Calculated properties

With MACE-MPA-0 (machine-learned potential), we obtain for rhombohedral In6BAs7 (space group R3m) an E_form of -0.1 eV atom⁻¹.

Calculations on Li2HfS2Se (space group C2/m) with PET-OMAD-S (machine-learned potential) yield an E_form of -1.4 eV atom⁻¹.

With hybrid DFT (HSE06), we obtain for monoclinic Ca4SnGeSe6 (space group C2/m) an E_form of -1.5 eV atom⁻¹.

Calculations on orthorhombic TaWCo3Ni3 (space group Amm2) with DFT (PBEsol) yield an E_form of -0.2 eV atom⁻¹.

With DFT (r2SCAN), we obtain for tetragonal SrLaN (space group P4/nmm) an E_form of -0.9 eV atom⁻¹.

In experiments on K2UO4 (I4/mmm), the formation enthalpy is -1921 kJ/mol (298.15 K, National Bureau of Standards evaluation of thermochemical measurements). Calculations on K2UO4 (space group Cmmm) with hybrid DFT (HSE06) yield an E_form of -2.7 eV atom⁻¹.

Calculations on rhombohedral HfTi2V2N5 (space group R3m) with DFT (PBEsol) yield an E_form of -1.6 eV atom⁻¹.

Calculations on trigonal HfW4Si3C8 (space group P3m1) with BLYP (remark: doubtful: it includes the strain energy of another functional's geometry) yield an E_form of 0.2 eV atom⁻¹.